Simulation summary

Formula & Symmetry & System & observed & Method & Remark & Result \\
\hline
scandium indium aluminum nitride (Sc3In2Al2N7) & R-3m & - & - & r2SCAN & - & theoretical largest energy gap near the Fermi level 1.080 eV; theoretical electronic gap between occupied and empty levels 1.080 eV \\
barium lanthanum ruthenium oxide (Ba2LaRuO6) & P-1 & Lu_Ba, 1-in-6 replacement & - & HSE06 & not the ground state; doubtful & theoretical largest energy gap near the Fermi level 0.832 eV \\
scandium gold oxide (Sc3AuO6) & P-1 & - & - & HSE06 & - & theoretical largest energy gap near the Fermi level 3.573 eV; theoretical electronic gap between occupied and empty levels 3.573 eV \\
lithium aluminum gallium oxide (Li3AlGa2O6) & Cm & - & - & HSE06 & - & theoretical largest energy gap near the Fermi level 2.845 eV; theoretical electronic gap between occupied and empty levels 2.845 eV \\
magnesium cadmium zinc telluride (MgCdZn4Te6) & P3m1 & - & - & optB86b-vdW & - & theoretical largest energy gap near the Fermi level 0.866 eV; theoretical electronic gap between occupied and empty levels 0.866 eV \\
LaSeCl & Pnma & neutral La vacancy, 24-atom cell & - & PBE0-1/3 & doubtful & theoretical largest energy gap near the Fermi level 1.954 eV \\
Zr3S5Te & - & sheet & - & WC & - & theoretical largest energy gap near the Fermi level 0.837 eV; theoretical electronic gap between occupied and empty levels 0.837 eV \\
MnCa2SbO6 & C2/m & Ge_Sb, 1-in-4 replacement & - & PBEsol & not the ground state & theoretical largest energy gap near the Fermi level 0.711 eV; theoretical electronic gap between occupied and empty levels 0.000 eV \\
alpha-cristobalite SiO2 & P41212 & - & SiO2 (phase not stated): band gap = 9.0 eV (300 K) & PBEsol+D3 & - & theoretical largest energy gap near the Fermi level 5.561 eV; theoretical electronic gap between occupied and empty levels 5.561 eV \\
sodium barium tantalum oxide (NaBa3TaO6) & R-3c & Hf_Ta, 1-in-4 replacement & - & HSE06 & - & theoretical largest energy gap near the Fermi level 4.793 eV; theoretical electronic gap between occupied and empty levels 0.000 eV; net spin magnetisation per cell 1 μB; maximum local spin moment 0.136 μB \\
calcium magnesium arsenide (CaMg5As4) & P-3m1 & - & - & HSE06 & - & theoretical largest energy gap near the Fermi level 1.612 eV; theoretical electronic gap between occupied and empty levels 1.612 eV \\
gallium oxide (Ga2O3) & R3m & neutral v_O (site 3 of 3), 35-site supercell & undoped Ga2O3 (monoclinic, C2/m): band gap = 4.9 eV & HSE06 & - & theoretical largest energy gap near the Fermi level 2.267 eV; theoretical electronic gap between occupied and empty levels 1.798 eV \\
cotunnite HfO2 & Pnma & - & HfO2 (phase not stated): band gap = 5.8 eV (approximate value) & AM05 & - & theoretical largest energy gap near the Fermi level 3.307 eV; theoretical electronic gap between occupied and empty levels 3.307 eV \\
sodium cadmium antimonide (NaCdSb) & P4/nmm & - & - & r2SCAN & - & theoretical largest energy gap near the Fermi level 0.467 eV; theoretical electronic gap between occupied and empty levels 0.467 eV \\
Ag3SbSe3 & R-3 & - & - & r²SCAN0 & - & theoretical largest energy gap near the Fermi level 1.718 eV; theoretical electronic gap between occupied and empty levels 1.718 eV \\
Si2CN4 & Pc & - & - & HSE06 & - & theoretical largest energy gap near the Fermi level 5.785 eV; theoretical electronic gap between occupied and empty levels 5.785 eV \\
CsB3H3 & Fm-3m & - & - & PBEsol & - & theoretical largest energy gap near the Fermi level 4.116 eV; theoretical electronic gap between occupied and empty levels 4.116 eV \\
SnClBr & Pnma & - & - & HSE06 & - & theoretical largest energy gap near the Fermi level 3.399 eV; theoretical electronic gap between occupied and empty levels 3.399 eV \\
Ga6Se5S & P3m1 & - & - & HSE06+D3(BJ) & - & theoretical largest energy gap near the Fermi level 1.914 eV; theoretical electronic gap between occupied and empty levels 1.914 eV \\
wurtzite CdSe & P63mc & Be_Cd, dopant: Be, 12.5% & undoped CdSe (P63mc): band gap = 1.7 eV (bulk) & HSE12s & - & theoretical largest energy gap near the Fermi level 1.867 eV; theoretical electronic gap between occupied and empty levels 1.867 eV \\
nickel bismuth fluoride (NiBiF5) & C2/c & Cl_F (site 1 of 3), 1-in-20 replacement & - & PBEsol & not the ground state & theoretical largest energy gap near the Fermi level 0.734 eV; theoretical electronic gap between occupied and empty levels 0.734 eV \\
CaGeO3 wollastonite & - & Ag_Ca (site 3 of 3), 1-in-6 replacement & - & DD-RSH-CAM & doubtful & theoretical largest energy gap near the Fermi level 4.509 eV \\
scheelite-type WCaO4 & - & Sn_Ca, dopant: Sn, 12.5% & - & r²SCANh & - & theoretical largest energy gap near the Fermi level 3.844 eV; theoretical electronic gap between occupied and empty levels 3.844 eV \\
barium molybdenum fluoride (BaMo2F8) & Immm & neutral Cu_i, 33-site supercell & - & HISS & not the ground state & theoretical largest energy gap near the Fermi level 3.757 eV; theoretical electronic gap between occupied and empty levels 3.757 eV; net spin magnetisation per cell 19 μB; maximum local spin moment 2.396 μB \\
beta-BiI & C2/m & neutral I vacancy (site 2 of 2), 24-atom cell & BiI (C2/m): band gap = 0.14 eV (ARPES on cleaved) & r2SCAN & - & theoretical largest energy gap near the Fermi level 0.516 eV; theoretical electronic gap between occupied and empty levels 0.000 eV \\
Zn5Cd3S2Te6 & Cm & - & - & HSE06 & - & theoretical largest energy gap near the Fermi level 1.242 eV; theoretical electronic gap between occupied and empty levels 1.242 eV \\
Ga2SrB2O7 & Cmcm & N_O (site 4 of 4), dopant: N, 7.14% & - & HSE12 & doubtful & theoretical largest energy gap near the Fermi level 2.988 eV \\
CdKFCl2 & P21/m & neutral H_i, 30-site supercell & - & HSE06 & doubtful: a hybrid seldom loses a moment, so this one has probably kept a false state from its start & theoretical largest energy gap near the Fermi level 3.812 eV; theoretical electronic gap between occupied and empty levels 0.000 eV; net spin magnetisation per cell 0.000 μB; maximum local spin moment 0.000 μB \\
indium gallium selenide (In2GaSe3) & C2/m & Si_In (next to 1 In and 3 Se), 1-in-12 replacement & - & TM & - & theoretical largest energy gap near the Fermi level 1.069 eV; theoretical electronic gap between occupied and empty levels 0.000 eV \\
AgCa2O6I & R3 & neutral I_i, 30-site supercell & - & TASK & doubtful & theoretical largest energy gap near the Fermi level 0.665 eV \\
sodium lithium indium fluoride (NaLi2InF6) & R3 & neutral v_Li (site 2 of 2), 40-site supercell & - & AM05 & - & theoretical largest energy gap near the Fermi level 5.403 eV; theoretical electronic gap between occupied and empty levels 0.000 eV \\
ordered Si0.5Ge0.5 & P-4m2 & C_Ge (next to 2 Ge and 2 Si), 1-in-32 replacement & Si0.5Ge0.5 (alloy, amorphous): optical gap = 1.45 eV (film, hydrogenated a-Si,Ge:H, about 50 at.% Ge, glow discharge, Tauc plot) & HISS & - & theoretical largest energy gap near the Fermi level 1.210 eV; theoretical electronic gap between occupied and empty levels 1.210 eV \\